Computed values

Within PBEsol, CaO8SrY4 (#38) ((001)-plane biaxial strain: +1.2%) is found to have a theoretical smallest direct gap of 3.182 eV.

Sr6AsP2At3 (C2/m) (+1% uniaxial strain along [100]) was studied in HSE06, where its theoretical smallest direct gap equals 2.218 eV.

CH6BF4N3 (#160) was studied in LDA, where its theoretical smallest direct gap equals 5.633 eV. In the lab, it shows an optical gap of 6.42 eV (UV transmission cut-off edge).

Within DD-r²SCANH, moganite (silicon(IV) oxide) (+3% strain applied along the [100] axis) is found to have a theoretical smallest direct gap of 10.46 eV. Measurements on unstrained SiO2 (P42/mnm) find an optical gap of 8.75 eV (single crystal, 290 K, optical absorption threshold).

ordered Hg0.75Mg0.25Te (#160) was studied in HSE06, where its theoretical smallest direct gap equals 0.401 eV.

Within GW (G0W0@r²SCAN), Bi2Se9Y4 (#2) (constrained to the Bi2Sb4Se9 lattice) is found to have a theoretical smallest direct gap of 2.540 eV.

Within vdW-DF-C09, ordered MgS0.125Se0.875 (#156) ((0001)-plane biaxial strain: -3%) is found to have a theoretical smallest direct gap of 2.775 eV.

ZnTiP2O8 (C2/m) was studied in HSE06, where its theoretical smallest direct gap equals 3.901 eV.

Within LC-ωPBE, C4H12F4O2Te2Ge2 (#2) (at 4.5 gigapascals) is found to have a theoretical smallest direct gap of 9.432 eV.

Sb4Se7Si (#164) was studied in PBE0-1/3+SOC, where its theoretical smallest direct gap equals 0.784 eV.

Within MN15-L, Cl4F2K2Se (#139) is found to have a theoretical smallest direct gap of 3.041 eV.

Within HSE06+D3, Xe (Fm-3m) (at 8 GPa) is found to have a theoretical smallest direct gap of 7.983 eV and a hole mass (harmonic mean over directions) of 0.650 m_e. In experiments on Xe (fcc, Fm-3m) at ambient pressure, the band gap is 9.3 eV.

Within evGW0@PBEsol, CN5O2Rb (#9) is found to have a theoretical smallest direct gap of 6.845 eV.

Within N12-SX, HP1-silicon(IV) sulfide ([010]–[100] shear strain: +1.2%) is found to have a theoretical smallest direct gap of 4.571 eV and a hole mass (harmonic mean over directions) of 1.628 m_e.

Within MS0, Hg3ZnSTe3 (R3m) (remark: doubtful: the gap is so narrow that the bands may be crossed or inverted) is found to have a theoretical smallest direct gap of 0.057 eV.

Within GW (G0W0@r²SCAN), ScNbO4 (Cmmm) (-1.6% uniaxial strain along [100]) is found to have a theoretical smallest direct gap of 3.770 eV. In experiments on unstrained ScNbO4 (monoclinic wolframite-type, P2/c), the band gap is 4.8 eV (powder, UV-vis diffuse reflectance).

LiBi4Nb3O14 (C2/c) (+3% shear strain between [001] and [010]) was studied in r2SCAN, where its theoretical smallest direct gap equals 3.269 eV. Experimentally, unstrained LiBi4Nb3O14 (C2/c) has a band gap of 3.0 eV.

CaPb2S3 (#139) was studied in PBE0, where its theoretical smallest direct gap equals 2.247 eV.

Within M08-SO, Ga2S3 (digallium trisulfide) (#166) (at 3 gigapascals) is found to have a theoretical smallest direct gap of 3.676 eV. As measured, Ga2S3 (α, monoclinic, Cc) at ambient pressure has an optical gap of 3.44 eV.

NaLiBeGeSe4 (I-4) was studied in SCAN0, where its theoretical smallest direct gap equals 4.319 eV.

stillwellite-type lead borophosphate ((10-10)-plane biaxial strain: +2.4%) was studied in LAK, where its theoretical smallest direct gap equals 5.027 eV.

Within HSE06+D3(BJ), C20H16Cl4Cu4As4 (P-1) is found to have a theoretical smallest direct gap of 2.303 eV, a hole mass (harmonic mean over directions) of 3.221 m_e, a shear modulus (Hill average) of 4.46 GPa, a Young's modulus (Hill average) of 11.93 GPa and a Poisson's ratio (Hill average) of 0.337.

chalcopyrite AgAlSe2 (I-42d) (+1% uniaxial strain along [001]) was studied in HSE03, where its theoretical smallest direct gap equals 2.115 eV and its median energy of the optical transitions equals 6.260 eV. Experimentally, unstrained AgAlSe2 (chalcopyrite, I-42d) has a band gap of 2.55 eV.

MgSe6Sn5 (#12) ([100]–[010] shear strain: +5.4%) was studied in HSE06, where its theoretical smallest direct gap equals 0.616 eV, its energy relative to the unstrained cell equals 5.251 meV/atom and its shear stress equals 1.200 GPa.